Simulation summary

* TlCl (No. 63): HSE06+D3 V/N 29.7 Å3/atom [measured: TlCl (Pm-3m): volume 29.68 Å³/atom (diffraction)]